Simulation summary

With WC, we obtain for a neutral vacancy on the Ti sublattice in Ti₂AlO (P6₃/mmc, no. 194) (32-atom cell) a DOS within ~0.4 eV of E_F of 0.605 states/eV per atom.
Calculations on a neutral vacancy on the Mn sublattice in MnAgAl₂ (P4/mmm, no. 123) (32-atom cell) with DFT (r2SCAN) yield a DOS within ~0.4 eV of E_F of 0.332 states/eV per atom, a spin polarization near E_F of -9.27 %, a total magnetization of the cell of 19.58 μB and a largest single-site spin moment (m_max) of 3.085 μB.
With DFT (r2SCAN), we obtain for the (001) surface plane of TiVSi₄ (C2/m, no. 12) (14.2 Å film) a DOS within ~0.2 eV of E_F of 0.395 states/eV per atom.
With DFT (r2SCAN), we obtain for orthorhombic perovskite ScVO₃ a largest single-site spin moment (m_max) of 1.591 μB.
With HISS, we obtain for Sn at the Ti position (5-fold site) in Ti₄N₃ (Cmmm, no. 65) (1 in 16) a DOS within ~0.4 eV of E_F of 0.357 states/eV per atom.
Calculations on a neutral Ti-on-Nb antisite in TiNb₂Ru₄Al (R-3m, no. 166) (32-atom cell) with HISS yield a DOS within ~0.4 eV of E_F of 0.210 states/eV per atom.
With TPSS, we obtain for NaPdO6I (P312) a computed maximum bandgap in the neighbourhood of the Fermi energy of 1.954 eV and a computed highest occupied to lowest unoccupied eigenvalue gap of 1.954 eV.
With DFT (r2SCAN), we obtain for the (010) surface of TiMnSb (Pnma) (5.7 Å film) (remark: doubtful) a vacuum work function of 4.1 eV.
With hybrid DFT (HSE06), we obtain for BaPd₂Al₅ (Immm, no. 71) (remark: doubtful: it includes the strain energy of another functional's geometry) an E_form of -0.7 eV/atom.
With DFT (PBEsol), we obtain for V substituting for Mn (site 1 of 4) in Mn (I-43m) (1 in 29) (remark: doubtful) a DOS within ~0.4 eV of E_F of 1.274 states/eV per atom, a total magnetization of the cell of 3.082 μB and a largest single-site spin moment (m_max) of 1.217 μB.
Calculations on Cd2Hg3Te5 (Cm) with hybrid DFT (HSE06) yield a computed maximum bandgap in the neighbourhood of the Fermi energy of 0.517 eV and a computed highest occupied to lowest unoccupied eigenvalue gap of 0.517 eV.
With DFT (PBEsol), we obtain for a film, in (100) orientation, of Zn₂Ge₃O₈ (about 10 Å thick (on the ordered crystal's own axes)) a computed bandgap energy of 2.6 eV.
Calculations on the (101) surface of ThCr2Si2-type BaRu2As2 (I4/mmm) (3.9 Å film) with DFT (PBEsol) yield an electron affinity (EA) of 4.3 eV.
With DFT (PBEsol), we obtain for Ag2BiO3 (Pc) an atomic volume of 15 A^3/atom. In the lab, it shows a volume of 14.99 Å³/atom (diffraction).
Calculations on ScInN2 (Pmma) with SCAN+rVV10 (remark: doubtful) yield a directionally averaged hole effective mass (harmonic mean) of 0.530 mₑ.
With DFT (r2SCAN), we obtain for a neutral Se vacancy (site 6 of 7) in TaW3Se7Te (P3m1) (48-atom cell) a DOS within ~0.4 eV of E_F of 0.261 states/eV per atom.
Calculations on the (001) surface of Zr2Zn3 (Cmcm) (8.4 Å film) with r²SCAN+SOC yield a DOS within ~0.2 eV of E_F of 1.120 states/eV per atom.
With r²SCAN+SOC, we obtain for the (100) surface plane of LaTi₂Ga₄ (I4/mmm, no. 139) (3.4 Å film) (remark: doubtful: it includes the strain energy of another functional's geometry) a surface energy σ of 1.6 J m-2.
With DFT (PBEsol), we obtain for a neutral Pt-on-Ir antisite in Zr₂IrPt₃Si₄ (P-4m2, no. 115) (40-atom cell, from the pure elements) a formation enthalpy of 0.4 eV.
Calculations on Ni at the Ru position (8-fold site) in Ru₂RhCoAl₄ (R3m, no. 160) (1 in 8) with SevenNet-l3i5 (machine-learned potential) yield a substitutional energy of -0.1 eV.
Calculations on a neutral Al-on-Fe antisite in FePd6Al (P4/mmm) (32-atom cell) with DFT (r2SCAN) yield a mean radial shift ⟨Δr⟩ of the defect's first neighbours (negative if inward) of 0.002 Å and a maximum host-atom displacement of 0.007 Å.
Calculations on a film, in (001) orientation, of MgRuO₄ (about 10 Å thick (on the ordered crystal's own axes)) with PBEsol+DMFT yield a maximum long-time d-shell magnetic moment in the paramagnetic phase of 1.010 μB and a largest instantaneous d-electron local moment of 1.889 μB.
Calculations on Ga₄Se₃S (P-6m2, no. 187) with rVV10 yield an elastic modulus C13 of 12.50 GPa, an elastic modulus C33 of 37.93 GPa, an elastic modulus C44 of 9.55 GPa and a ν_H of 0.259.
Calculations on a nanosheet of InGa₃Se₄ (Cm, no. 8) (1 layer) with rVV10 (remark: doubtful) yield an electron affinity (EA) of 4.6 eV.